Computed values

Formula & Space group & Case & Method & Remark & Result & experiment \\
\hline
orthorhombic Sc₂Se₃ (scandium(III) selenide) & Pnma, orthorhombic & - & PET-OMat-S (machine-learned potential) & - & volume 21.4 Å³/atom & - \\
bcc iron & - & under biaxial strain of +1.5% in the (111) plane & DFT (LDA) & - & volume 10.8 Å³/atom & unstrained Fe (Im-3m): volume = 11.84 Å³/atom (diffraction) \\
cubic TiN (titanium nitride) & Fm3̄m, cubic & in the ZrN lattice & DFT-PBEsol & - & bulk modulus 88 GPa & unstrained TiN (rock-salt, Fm-3m): bulk modulus = 318 GPa \\
Al2SeS & - & sheet, -1% biaxial strain in its plane & DFT-PBEsol & - & calculated smallest direct gap 2.623 eV & - \\
cubic ReTaW₂ & F4̄3m, cubic & - & PET-OMat-S (machine-learned potential) & without LO-TO splitting & highest zone-center phonon 182 cm-1 & - \\
monoclinic BiCK₂O₇P & P2₁/m, monoclinic & - & DFT-PBEsol & doubtful & hole mass (harmonic mean over directions) 1.492 m_e & - \\
monoclinic Ge₃SnTe₄ & C2/m, monoclinic & +1.6% uniaxial strain parallel to [001] & DFT-PBEsol & - & longest distance from Ge to its first shell of neighbours 3.030 Å; mean transverse strain -0.574 % & - \\
rhombohedral O₆Ti₃V & R3, rhombohedral & +2.25% uniaxial strain parallel to [112̄0] & DFT-PBEsol & - & mean transverse strain -0.782 % & - \\
hexagonal TiS₂ (titanium disulfide) & P6₃/mmc, hexagonal & - & PBE+D3(BJ) & - & energy relative to the Fd-3m structure 134.8 meV/atom & - \\
orthorhombic BaTiO₃ (BTO) & Amm2, orthorhombic & - & DFT-PBE & - & calculated band gap 2.39 eV & BaTiO3 (tetragonal perovskite): band gap = 3.2 eV (approximate value) \\
tetragonal BaO₉Ru₃Sr₂ & P4/mmm, tetragonal & - & optB88-vdW & - & magnetic moment 0.29 μB/atom & - \\
orthorhombic BaO₆PbZr₂ & Pmm2, orthorhombic & - & DFT (LDA) & - & lattice constant a 4.141 Å; lattice constant b 8.271 Å; lattice constant c 4.173 Å; density 7.239 g/cm³ & - \\
monoclinic O₄VW & Pc, monoclinic & - & DFT-PBE & - & volume 10.2 Å³/atom & - \\
tetragonal Gd₂CuO₄ (gadolinium cuprate) & I4/mmm, tetragonal & (001) biaxial strain, ε_∥ = +3%, ε_⊥ = 0 & DFT-PBE & - & largest spin moment on one atom 6.772 μB; energy relative to the unstrained cell 27.38 meV/atom; mean in-plane stress, positive in tension 10.84 GPa & - \\
tetragonal CaCdSn₂ & P4/mmm, tetragonal & under biaxial strain of +2.4% in the (001) plane & revTPSS & - & calculated band gap 0.00 eV & - \\
orthorhombic NbO₈Ru₃ & Cmmm, orthorhombic & under biaxial strain of -2% in the (100) plane & GFN1-xTB (tight binding) & - & energy relative to the unstrained cell 9.589 meV/atom; mean in-plane stress, positive in tension -6.586 GPa & - \\
MoS2 & - & sheet, -2% biaxial strain in its plane & DFT-PBE & - & energy relative to the unstrained cell 11.63 meV/atom; mean in-plane stress, positive in tension -2.995 N/m & - \\
tetragonal O₆Sr₂TiZr & P4mm, tetragonal & - & GW (G₀W₀@PBE) & - & calculated band gap 3.58 eV & - \\
monoclinic CeHf₃Si₄ & Pm, monoclinic & -0.5% uniaxial strain parallel to [100] & DFT-PBEsol & - & energy relative to the unstrained cell 0.317 meV/atom; uniaxial stress, positive in tension -1.104 GPa & - \\
orthorhombic ZnGeN₂ (zinc germanium nitride) & Pmn2₁, orthorhombic & - & AM05 & - & volume 11.6 Å³/atom & ZnGeN2 (Pna21): volume = 11.40 Å³/atom (diffraction) \\
orthorhombic O₄SiSn & Cmmm, orthorhombic & shear strain of +1.5% between the [010] and [100] directions & PBE0@PBE & - & calculated smallest direct gap 4.754 eV & - \\
Mg2Zn2S3Se & P3m1 & on the lattice of Cd2Zn2S3Se & DFT-PBEsol & - & shear modulus (Hill average) 23.26 GPa; Young's modulus (Hill average) 60.66 GPa; elastic constant C11 84.49 GPa; elastic constant C12 37.31 GPa; elastic constant C13 29.80 GPa & - \\
orthorhombic Co₃FeMnNi₃ & Pmmm, orthorhombic & - & PET-OMat-S (machine-learned potential) & - & lowest optical phonon at the zone centre (negative if imaginary) 150.9 cm⁻¹ & - \\
tetragonal Mn₂PtZn & P4/mmm, tetragonal & - & WC & - & density of states within about 0.4 eV of the Fermi level 0.773 states/eV per atom; largest spin moment on one atom 3.528 μB & - \\